{"compound": "CoCu2Al3", "space_group": "P-3m1", "method": "r²SCAN", "volume [Å³ per atom]": 12.3}
{"compound": "Pb3SSe2", "space_group": "C2/m", "system": "Immm site ordering", "method": "HSE", "computed band gap [eV]": 0.83}
{"compound": "Pb2Ti3O8", "space_group": "C2/m", "method": "SevenNet-l3i5 (machine-learned potential)", "volume [Å³ per atom]": 14.2}
{"compound": "Kr", "space_group": "P63/mmc", "system": "at 1.5 GPa", "method": "r²SCAN+D3(BJ)", "volume [Å³ per atom]": 37.2}
{"compound": "V2MoTiN4", "space_group": "P-6m2", "system": "in the V2MoCrN4 lattice", "method": "DFT-LDA", "density of states within about 0.2 eV of the Fermi level [states/eV per atom]": 0.538}
{"compound": "SiF4", "space_group": "C2/c", "system": "+1% biaxial strain parallel to (001)", "method": "vdW-DF-C09", "electron effective mass [electron masses]": 0.65}
{"compound": "TaVS4", "space_group": "C2/m", "method": "vdW-DF2", "remark": "doubtful: it includes the strain energy of another functional's geometry", "formation energy [eV per atom]": -1.05}
{"compound": "HfAuGeSi", "space_group": "P4/nmm", "system": "on the lattice of HfCuGeSi", "method": "r²SCAN+rVV10", "density of states within about 0.2 eV of the Fermi level [states/eV per atom]": 0.346}
{"compound": "TaCo2", "space_group": "Fd-3m", "system": "ferromagnetic configuration", "method": "WC", "computed band gap [eV]": 0.00}
{"compound": "InAl5P6", "space_group": "C222", "system": "-2.25% biaxial strain parallel to (001)", "method": "r²SCAN", "volume [Å³ per atom]": 20.7}
{"compound": "Mn2RuAuSb2", "space_group": "P-4m2", "system": "+3% uniaxial strain along [110]", "method": "r²SCAN", "magnetic moment [μB per atom]": 1.29}
{"compound": "Au6In2Ag", "space_group": "C2/m", "method": "HSE", "formation energy [eV per atom]": -0.13}
{"compound": "Nd2InGa", "space_group": "P4/mmm", "system": "on the lattice of La2InGa", "method": "GGA-PBEsol", "remark": "doubtful", "density of states within about 0.2 eV of the Fermi level [states/eV per atom]": 2.732, "mean Fermi velocity [10⁵ m/s]": 0.915}
{"compound": "Ca3CdNb2O9", "space_group": "P-3m1", "method": "GGA-PBEsol", "remark": "without LO-TO splitting", "highest zone-center phonon [cm⁻¹]": 880}
{"compound": "BaCu4As2", "space_group": "R-3m", "method": "DFT-LDA", "computed band gap [eV]": 0.00}
{"compound": "Fe4Co6MnPd5", "space_group": "P-1", "method": "HSE", "remark": "doubtful: it includes the strain energy of another functional's geometry", "formation energy [eV per atom]": -0.18}
{"compound": "Fe3Pd3Pt2", "space_group": "Pmmm", "method": "TPSS", "magnetic moment [μB per atom]": 1.37}
{"compound": "KCN5O2", "space_group": "Cc", "system": "-1% biaxial strain parallel to (001)", "method": "r²SCAN", "remark": "doubtful", "electron effective mass [electron masses]": 5.31}
{"compound": "TaCoPtAl5", "space_group": "Pmm2", "system": "in the TaCoNiAl5 lattice", "method": "GGA-PBEsol", "bulk modulus [GPa]": 185}
{"compound": "Bi4Se7S", "space_group": "Cm", "method": "optB88-vdW", "remark": "doubtful: the differences between the cells may be largely numerical noise or rounding", "electron effective mass [electron masses]": 0.21}
{"compound": "Al4GaP3As2", "space_group": "Cm", "method": "GFN1-xTB (tight binding)", "volume [Å³ per atom]": 21.8}
{"compound": "YB6", "space_group": "Pm-3m", "system": "under uniaxial strain of +1% in the [111] direction", "method": "PET-MAD-S 1.6 (machine-learned potential)", "energy relative to the unstrained cell [meV/atom]": 0.405, "uniaxial stress, positive in tension [GPa]": 1.320}
{"compound": "W2MoSe6", "space_group": "P-6m2", "method": "rev-vdW-DF2", "volume [Å³ per atom]": 21.2}
{"compound": "C4H8N10O8", "space_group": "P-1", "system": "-1.6% biaxial strain parallel to (010)", "observed": "unstrained C4H8N10O8 (P-1): volume = 9.79 Å³/atom (296 K, diffraction)", "method": "rVV10", "volume [Å³ per atom]": 9.5}